DFT results

At the DD-RSH-CAM level, a Cl-for-Se substitution in AgAlGeSe4 [I-4, tetragonal] (substitution level 1/20) shows a calculated widest band gap in the vicinity of the Fermi level of 1.359 eV, a calculated energy gap between occupied and unoccupied states of 1.359 eV, a net μ_spin per cell of 1 μ_B and a maximum local spin moment of 0.246 μ_B. When undoped AgAlGeSe4 (phase not stated) is measured, the band gap is 2.02 eV.

At the LDA level, calcium difluoride [Fm-3m, cubic] shows a calculated widest band gap in the vicinity of the Fermi level of 7.021 eV and a calculated energy gap between occupied and unoccupied states of 7.021 eV. As measured, it has a band gap of 11.92 eV.

According to TASK, post-perovskite magnesium metagermanate [Cmcm, orthorhombic] has a calculated widest band gap in the vicinity of the Fermi level of 4.828 eV and a calculated energy gap between occupied and unoccupied states of 4.828 eV. In the lab, MgGeO3 (Pbca) shows an optical gap of 5.68 eV (polycrystal, 295 K, diffuse reflectance).

According to HSE06, Se substituting for Si in stishovite (SiO2) [P42/mnm] (1 in 8) has a calculated widest band gap in the vicinity of the Fermi level of 4.222 eV and a calculated energy gap between occupied and unoccupied states of 4.222 eV. As measured, undoped SiO2 (P42/mnm) has an optical gap of 8.75 eV (single crystal, 290 K, optical absorption threshold).

According to sX-LDA, ordered Cd0.5Zn0.5Se0.25Te0.75 [P-4m2, tetragonal] has a calculated widest band gap in the vicinity of the Fermi level of 1.354 eV and a calculated energy gap between occupied and unoccupied states of 1.354 eV.

At the HSE12 level, a P-for-Mo substitution in molybdic anhydride-II [P2_1/m, monoclinic] (doped with 12.5% phosphorus) shows a calculated widest band gap in the vicinity of the Fermi level of 2.967 eV, a calculated energy gap between occupied and unoccupied states of 2.967 eV, a net μ_spin per cell of 1 μ_B and a maximum local spin moment of 0.673 μ_B. Experiment gives undoped MoO3 (orthorhombic, Pnma) a band gap of 3.03 eV (powder, UV-vis diffuse reflectance).

According to PBEsol, Re substituting for Sr in cubic SrTiO3 [Pm-3m] (1 in 8) (remark: doubtful: the cell's symmetry or starting geometry may have kept it from a lower structure) has a calculated widest band gap in the vicinity of the Fermi level of 0.677 eV and a calculated energy gap between occupied and unoccupied states of 0.677 eV. In the lab, undoped SrTiO3 (Pm-3m) shows a band gap of 3.2 eV (298 K).

According to HSE06, disodium hexafluorotitanate [P-31m, trigonal] has a calculated widest band gap in the vicinity of the Fermi level of 7.165 eV and a calculated energy gap between occupied and unoccupied states of 7.165 eV.

According to r2SCAN0+SOC, ordered Mg0.5Cd1.5SnO3 [Pm, monoclinic] has a calculated widest band gap in the vicinity of the Fermi level of 2.077 eV and a calculated energy gap between occupied and unoccupied states of 2.077 eV.

According to HSE06, Cl substituting for Br in H6AlO4Br [C2/c] (1 in 4) has a calculated widest band gap in the vicinity of the Fermi level of 6.235 eV and a calculated energy gap between occupied and unoccupied states of 6.235 eV.

At the HSE06 level, a neutral vacant O site (site 4 of 8) in Ti3SiO8 [Pm, monoclinic] (24-atom host supercell) shows a calculated widest band gap in the vicinity of the Fermi level of 3.615 eV, a calculated energy gap between occupied and unoccupied states of 1.115 eV, a net μ_spin per cell of 2 μ_B and a maximum local spin moment of 0.652 μ_B.

At the PBEsol level, an Al-for-Zn substitution (site 4 of 7) in ordered Mg0.125Zn0.875S0.625Te0.375 [Cm, monoclinic] (substitution level 1/14) shows a calculated widest band gap in the vicinity of the Fermi level of 0.889 eV and a calculated energy gap between occupied and unoccupied states of 0.000 eV.

At the HSE06 level, a Cl-for-O substitution (5-fold site) in Sr2PbO4-type dicadmium stannate (substitution level 1/16) shows a calculated widest band gap in the vicinity of the Fermi level of 1.460 eV and a calculated energy gap between occupied and unoccupied states of 0.000 eV.

At the HSE06 level, an Y-for-Zn substitution in B1 zinc monoxide (doped with 12.5% yttrium) shows a calculated widest band gap in the vicinity of the Fermi level of 2.029 eV and a calculated energy gap between occupied and unoccupied states of 0.000 eV. As measured, undoped ZnO (phase not stated) has a band gap of 3.4 eV (Zn-excess phosphor).

According to PBEsol, P substituting for Si in Ga2SiTe [I-42d] (1 in 8) has a calculated widest band gap in the vicinity of the Fermi level of 0.621 eV and a calculated energy gap between occupied and unoccupied states of 0.000 eV.

According to PBEsol, a neutral vacant Na site (site 1 of 2) in Na2ScAgCl6 [R3, rhombohedral] (30-atom host supercell) has a calculated widest band gap in the vicinity of the Fermi level of 2.939 eV and a calculated energy gap between occupied and unoccupied states of 0.000 eV.

At the HSE06 level, Ag substituting for Hg in Cd2Hg2SeTe3 [P-4m2] (1 in 8) shows a calculated widest band gap in the vicinity of the Fermi level of 0.508 eV and a calculated energy gap between occupied and unoccupied states of 0.000 eV.

According to DD-PBE0, a Lu-for-Y substitution in double perovskite Ba2YSbO6 (substitution level 1/4) has a calculated widest band gap in the vicinity of the Fermi level of 6.506 eV and a calculated energy gap between occupied and unoccupied states of 6.506 eV.

At the DD-RSH-CAM level, barium zirconium oxide [I4/mcm, tetragonal] shows a calculated widest band gap in the vicinity of the Fermi level of 6.027 eV and a calculated energy gap between occupied and unoccupied states of 6.027 eV. As measured, BaZrO3 (perovskite, Pm-3m) has a band gap of 5.0 eV (powder, optical spectroscopy).

According to evGW0@PBEsol, Y3Sc2InN6 [P2/m, monoclinic] has a calculated widest band gap in the vicinity of the Fermi level of 1.317 eV and a calculated energy gap between occupied and unoccupied states of 1.317 eV.

At the DD-RSH-CAM level, a S-for-O substitution (3-fold site) in fergusonite yttrium orthoniobate (substitution level 1/16) shows a calculated widest band gap in the vicinity of the Fermi level of 4.866 eV and a calculated energy gap between occupied and unoccupied states of 4.866 eV. Experimentally, undoped YNbO4 (C2/c) has a band gap of 4.1 eV.

According to r2SCAN0, Sr15TaO16 [Im-3m] (remark: doubtful: the moment doesn't fit the electron count, so bands are partly filled on this k-mesh) has a calculated widest band gap in the vicinity of the Fermi level of 4.671 eV, a calculated energy gap between occupied and unoccupied states of 0.000 eV and a maximum local spin moment of 0.867 μ_B.

According to PBEsol, Ca2ZnSi2O7 [P-42_1m, tetragonal] has a calculated widest band gap in the vicinity of the Fermi level of 4.038 eV and a calculated energy gap between occupied and unoccupied states of 4.038 eV.

At the HISS level, R-Nb2O5 [C2/m] shows a calculated widest band gap in the vicinity of the Fermi level of 4.454 eV and a calculated energy gap between occupied and unoccupied states of 4.454 eV. Experimentally, Nb2O5 (phase not stated) has a band gap of 3.4 eV (n-type).